Simulation summary

PBEsol predicts that tetragonal ordered Hf0.5Ti0.5Rh3 (space group P4/mmm, #123) (remark: without LO-TO splitting) has a highest Γ-point phonon frequency of 229 cm-1.

r²SCAN gives orthorhombic Pd1 Y1 (space group Cmcm, #63) (-1.2% uniaxial strain along [010]) a lattice constant a of 3.737 Å, a lattice parameter b of 10.33 Å, a unit-cell edge length c of 4.603 Å, a crystallographic density Dx of 7.298 g/cc, an average nearest-neighbor distance ⟨dNN⟩ of 2.871 Å and a minimum first-shell distance around Pd of 2.871 Å.

HISS predicts that Fr2MoOCl5 (space group I4mm) has a directionally averaged hole effective mass (harmonic mean) of 3.630 m_e, a VRH shear modulus G of 4.87 GPa, an E_Hill of 12.47 GPa, an elastic constant C11 of 14.54 GPa, an elastic constant C12 of 5.14 GPa and an elastic constant C13 of 7.37 GPa.

r²SCAN gives Ba2TlIO6 (space group R3) (on the lattice of Sr2TlIO6) an average nearest-neighbor distance ⟨dNN⟩ of 2.125 Å and an avg. NN distance at the Ba site (6 neighbors) of 2.867 Å.

Experiment gives Al0.5Ga0.5N (alloy, P63mc) an electronic permittivity of 4.4 (film, in the basal plane, infrared ellipsometry). PBEsol predicts that rhombohedral ordered Al0.5Ga0.5N (space group R3m, #160) (+1.6% biaxial strain in the (0001) plane, other dimensions held) has a lowest Γ-point phonon frequency excluding acoustic modes (imaginary reported as negative) of 114.2 cm-1, a mean clamped-ion dielectric constant of 5.346, a polarization-averaged long-wavelength refractive index of 2.312 and a birefringence (ne − no) of -0.028.

As measured, Cu1 Mn3 N1 (tetragonal, P4/mmm) has an ordered moment of 2.85 μB (for Mn, Mn I and II sites, approximate). HSE12s gives tetragonal Cu1 Mn3 N1 (space group P-4m2, #115) a DOS within ~0.4 eV of EF of 0.318 states/eV per atom and a maximum local spin moment of 4.123 Bohr magnetons.

PBEsol gives trigonal Au1 Pd2 Sn1 (space group P3m1, #156) a crystallographic density Dx of 12.60 g/cc, an average nearest-neighbor distance ⟨dNN⟩ of 2.725 Å, a lattice constant a of 3.065 Å, a unit-cell edge length c of 8.564 Å and an avg. NN distance at the Pd site (12 neighbors) of 2.905 Å.

PBEsol gives cubic Cu3 Ti1 (space group Fm-3m, #225) (remark: without LO-TO splitting) a highest Γ-point phonon frequency of 274 cm-1.

optB86b-vdW gives Ru2CuAl3 (space group P4/mmm) a DOS within ~0.4 eV of EF of 0.394 states/eV per atom.

OFR2 predicts that NbWAu2 (space group Pmmm) has a ΔEf of 0.16 eV per atom.

r²SCANh+SOC gives Na3AsS4 (space group Pmn21) (on the lattice of Ag3AsS4) a calculated Eg of 2.89 eV.

HSE06 predicts that orthorhombic Br2 Cl2 In2 Se1 (space group Fmmm, #69) has an average Br nearest-neighbor distance of 2.596 Å.

PBEsol gives hexagonal Pb1 Te1 (space group P6_3/mmc, #194) (+1.6% uniaxial strain along [11-20]) (remark: doubtful: the smearing may have much effect on the result) a lowest Γ-point phonon frequency excluding acoustic modes (imaginary reported as negative) of 33.66 cm-1.

PBEsol gives orthorhombic ordered In0.25Ga0.75Sb0.25As0.75 (space group Amm2, #38) (at 0.5 GPa) a lowest Γ-point phonon frequency excluding acoustic modes (imaginary reported as negative) of 43.34 cm-1.

HSE06 gives tetragonal ordered Mg0.5Zn0.5Y2ScN (space group I4/mmm, #139) a ΔEf of -0.89 eV per atom.

HSE06 predicts that monoclinic Pb3 S1 Se2 (space group C2/m, #12) has a calculated Eg of 0.79 eV.